DFT results

* C15 LuAl2, geometry optimized with r2SCAN: RPA formation energy per atom -0.48 eV atom⁻¹
* 211 MAX phase Nb2AlC: r²SCANh formation energy per atom -0.64 eV atom⁻¹
* sulvanite Cu3NbS4 (P-43m): rev-vdW-DF2 calculated Eg (direct) 2.06 eV
* RuIn3 (P42/mnm), geometry optimized with r2SCAN: hybrid DFT (HSE06) calculated electronic band gap 0.56 eV
* alpha-ZnMoO4: DFT (r2SCAN) unit-cell edge length a 6.955 Å, lattice parameter b 8.341 Å, length of lattice vector c 9.695 Å, angle between the b and c axes 96.59 degrees, β 107.03 degrees, lattice angle γ 101.72 degrees
* bowieite (Rh2S3): HSEsol V/N 15.1 Å3/atom; vs experiment: volume 15.54 Å³/atom (diffraction)
* LaCuOTe (P4/nmm): DFT (r2SCAN) formation energy per atom -2.09 eV atom⁻¹
* MgO, geometry optimized with r2SCAN: r²SCANh calculated Eg (direct) 6.55 eV; vs experiment: band gap 7.7 eV (rock salt)
* chalcopyrite CuGaSe2: r²SCANh unit-cell edge length a 5.608 Å, length of lattice vector c 11.066 Å; vs experiment: a = 5.619, c = 11.026 Å (293 K, diffraction)
* wurtzite CuH: BLYP elastic constant C33 128 GPa, elastic constant C44 29.4 GPa, elastic constant C66 29.5 GPa
* B2 ZrRu: r²SCAN0 formation energy per atom -0.99 eV atom⁻¹; vs experiment: formation enthalpy -137 kJ/mol (calorimetry)
* Be4Si2O7(OH)2 (Cmc21): MS2 unit-cell edge length a 8.691 Å, lattice parameter b 15.210 Å, length of lattice vector c 4.558 Å; vs experiment: a = 8.713, b = 15.268, c = 4.568 Å (diffraction, on the paper's own axes)
* NaCl-type CsH: HSEsol shear modulus (isotropic average) 7.58 GPa, isotropic Young's modulus 18.3 GPa, orientation-averaged Poisson's ratio 0.208, elastic constant C11 26.7 GPa, elastic constant C12 2.3 GPa, elastic constant C13 2.3 GPa
* Cr2O3 (R-3c): optB88-vdW μ_spin(Cr) 2.22 μB; vs experiment: ordered moment 2.76 μB (corundum, for Cr)
* zinc-blende GaAs (F-43m), on the r2SCAN structure: QSGW with the vertex calculated electronic band gap 1.60 eV; vs experiment: band gap 1.43 eV (sphalerite, at Γ)
* NaB15 (Imma): RPBE unit-cell edge length a 5.884 Å, lattice parameter b 10.363 Å, length of lattice vector c 8.474 Å; vs experiment: a = 5.847, b = 10.298, c = 8.415 Å (diffraction, on the paper's own axes)
* α-Sn (Fd-3m): vdW-DF2 elastic constant C33 41.2 GPa, elastic constant C44 19.3 GPa, elastic constant C66 19.3 GPa; vs experiment: C44 36.2 GPa (inelastic neutron scattering)
* NdAlGe (I41md): BLYP unit-cell edge length a 4.371 Å, length of lattice vector c 14.820 Å; vs experiment: a = 4.224, c = 14.624 Å (tetragonal LaPtSi type, 4.8 K, single crystal neutron diffraction)
* Heusler Ru2MnSi (Fm-3m): rev-vdW-DF2 V/N 12.7 Å3/atom
* TiN: MS2 V/N 9.4 Å3/atom; vs experiment: volume 9.49 Å³/atom (diffraction)
* bütschliite K2Ca(CO3)2: rVV10 formation energy per atom -2.15 eV atom⁻¹
* Pt: DFT (PBEsol) elastic constant C33 356 GPa, elastic constant C44 72.6 GPa, elastic constant C66 72.6 GPa; vs experiment: C44 76.5 GPa (single crystal, 300 K)
* alpha-Zn3P2, geometry optimized with r2SCAN: PBE0 calculated Eg (direct) 1.81 eV; vs experiment: band gap 1.5 eV (tetragonal, direct)
* HoMnO3 (P63cm): PBE+D3 V/N 12.2 Å3/atom; vs experiment: volume 12.43 Å³/atom (diffraction)
* Ni31Si12 (P321): rVV10 μ_spin(Ni) 0.00 μB
* sylvanite AgAuTe4: DFT (r2SCAN) (remark: the same as without the splitting, since it is a metal in r²SCAN) maximum Gamma-point phonon wavenumber with the LO-TO correction 170 cm⁻¹
* chalcopyrite LiInTe2 (I-42d): RPBE V/N 35.8 Å3/atom
* orthorhombic LaInO3 (Pnma): DFT (r2SCAN) cohesive energy E_coh 5.76 eV atom⁻¹
* orthorhombic Ru2Si3: B3LYP formation energy per atom -0.58 eV atom⁻¹
* B1 YSb: r²SCAN+D3 unit-cell edge length a 6.174 Å; vs experiment: a = 6.165 Å (diffraction)
* thenardite (Na2SO4) (Fddd): DFT (r2SCAN) cohesive energy E_coh 4.32 eV atom⁻¹; vs experiment: cohesive energy 4.26 eV per atom (standard atomization enthalpy)
* B2 TiCo (Pm-3m): revPBE bulk modulus B 157 GPa; vs experiment: bulk modulus 154 GPa